{"formula": "FeZn3Cr8O16", "sg": "Pmm2", "xc": "PBE+U", "largest single-site spin moment (m_max) [μ_B]": 3.720}
{"formula": "orthorhombic Fe5GeSi2", "sg": "#55", "xc": "DFT-PBE", "largest single-site spin moment (m_max) [μ_B]": 1.820}
{"formula": "rhombohedral Li2MnV3O8", "sg": "#160", "case": "at 2 GPa, starting from the R3m structure", "xc": "LAK", "largest single-site spin moment (m_max) [μ_B]": 4.261}
{"formula": "cubic perovskite SrRuO3", "xc": "DFT-HSE06", "largest single-site spin moment (m_max) [μ_B]": 1.131, "expt.": "SrRuO3 (perovskite, Pnma): ordered moment = 1.4 μB (for Ru, neutron diffraction)"}
{"formula": "orthorhombic Lu4Mn13C4", "sg": "#65", "xc": "DFT-PBE", "largest single-site spin moment (m_max) [μ_B]": 2.520}
{"formula": "karelianite (V2O3)", "case": "+1.2% uniaxial strain parallel to [0001]", "xc": "r2SCAN+rVV10", "largest single-site spin moment (m_max) [μ_B]": 0.994, "expt.": "unstrained V2O3 (R-3c): ordered moment = 1.2 μB (for V)"}
{"formula": "Na2CoSn2O6", "sg": "Fdd2", "xc": "DFT-r2SCAN", "largest single-site spin moment (m_max) [μ_B]": 2.630}
{"formula": "VFeSb", "sg": "F-43m", "case": "on the lattice of NbFeSb", "xc": "DFT-PBEsol", "largest single-site spin moment (m_max) [μ_B]": 0.000}
{"formula": "Rb2LiCr3F12", "sg": "R-3m", "xc": "PBE+U", "largest single-site spin moment (m_max) [μ_B]": 2.900}
{"formula": "MnRhGe", "sg": "Ima2", "xc": "DFT-PBE", "largest single-site spin moment (m_max) [μ_B]": 3.620}
{"formula": "LaTiO3", "sg": "P-3m1", "xc": "DFT-PBE", "largest single-site spin moment (m_max) [μ_B]": 0.888, "expt.": "LaTiO3 (orthorhombic, Pnma): ordered moment = 0.46 μB (for Ti)"}
{"formula": "HfMoSe4", "sg": "P-4m2", "xc": "TPSS", "largest single-site spin moment (m_max) [μ_B]": 1.750}
{"formula": "cubic CuIn2O4", "sg": "#227", "xc": "HSEsol", "largest single-site spin moment (m_max) [μ_B]": 0.612}
{"formula": "orthorhombic Ni2AgCu3F12", "sg": "#65", "xc": "PBE+U", "largest single-site spin moment (m_max) [μ_B]": 1.830}
{"formula": "MnCo3PbGa3", "sg": "R3", "case": "-2% biaxial strain in the (0001) plane", "xc": "PW91", "largest single-site spin moment (m_max) [μ_B]": 3.015}
{"formula": "Gd4Pd3Bi8", "sg": "P-4m2", "xc": "PBE+U", "largest single-site spin moment (m_max) [μ_B]": 6.930}
{"formula": "monoclinic VHfNbO6", "sg": "#8", "xc": "DFT-PBE", "largest single-site spin moment (m_max) [μ_B]": 1.785}
{"formula": "cubic Rb3MoI6", "sg": "#225", "case": "under 15 GPa pressure", "xc": "DFT (LDA)", "remark": "doubtful: the run may have ended in a false, metastable or unconverged electronic or spin state", "largest single-site spin moment (m_max) [μ_B]": 0.000}
{"formula": "orthorhombic CaFeB3O7", "sg": "#67", "xc": "DFT-r2SCAN", "largest single-site spin moment (m_max) [μ_B]": 4.150}
{"formula": "orthorhombic CaMnB3O7", "sg": "#67", "xc": "DFT-r2SCAN", "largest single-site spin moment (m_max) [μ_B]": 3.750}
{"formula": "monoclinic Ag2FeGeO4", "sg": "#7", "xc": "DFT-r2SCAN", "largest single-site spin moment (m_max) [μ_B]": 3.720}
{"formula": "rhombohedral BiFeO3", "sg": "R3c", "xc": "optB86b-vdW", "largest single-site spin moment (m_max) [μ_B]": 3.667, "expt.": "ordered moment = 3.8 μB (for Fe, approximate)"}
{"formula": "tetragonal Sr2MnGe2O8", "sg": "#100", "xc": "PBE+U", "largest single-site spin moment (m_max) [μ_B]": 2.890}
{"formula": "rhombohedral AgCrSe2", "sg": "#160", "case": "FM ordering", "xc": "WC", "largest single-site spin moment (m_max) [μ_B]": 2.748, "expt.": "AgCrSe2 (layered R3m, ordered Ag): ordered moment = 2.58 μB (for Cr, 1.5 K, neutron powder diffraction)"}
{"formula": "monoclinic NiPS3", "sg": "#12", "case": "+0.5% uniaxial strain parallel to [100]", "xc": "DFT (LDA)", "largest single-site spin moment (m_max) [μ_B]": 0.892, "expt.": "unstrained NiPS3 (monoclinic layered honeycomb, C2/m): ordered moment = 1.05 μB (for Ni, quoted from earlier experiment)"}
{"formula": "CeTe3", "case": "2D sheet, under an in-plane biaxial strain of +2%", "xc": "DFT-HSE06", "largest single-site spin moment (m_max) [μ_B]": 0.962}
{"formula": "V2S3Se", "case": "sheet, on the lattice of Mo2S3Se", "xc": "DFT-r2SCAN", "largest single-site spin moment (m_max) [μ_B]": 1.046}
{"formula": "rhombohedral ScCrFeCoO6", "sg": "#146", "case": "[1-100]–[0001] shear strain: +0.75%", "xc": "DFT-HSE06", "largest single-site spin moment (m_max) [μ_B]": 3.999}
{"formula": "orthorhombic NdGeSi", "sg": "#74", "case": "(001) biaxial strain, ε = -1.5%", "xc": "DFT-PBE", "largest single-site spin moment (m_max) [μ_B]": 3.079, "mean in-plane stress σ_∥ (positive = tensile) [GPa]": -0.545}
{"formula": "hexagonal Cs3Cr2F9", "sg": "#194", "xc": "DFT-r2SCAN", "largest single-site spin moment (m_max) [μ_B]": 2.840}
{"formula": "MnPTe3", "case": "2D sheet, under an in-plane biaxial strain of +3%", "xc": "DFT-HSE06", "largest single-site spin moment (m_max) [μ_B]": 1.327}
{"formula": "monoclinic BaVFeO4", "sg": "#8", "xc": "PBE+U", "largest single-site spin moment (m_max) [μ_B]": 4.130}